Benchmark for C10H9BrCuNS (P-1)

Volume: calculated: r2SCAN+rVV10 11.1 Å³/atom | experiment: 11.97 Å³/atom (293 K, diffraction)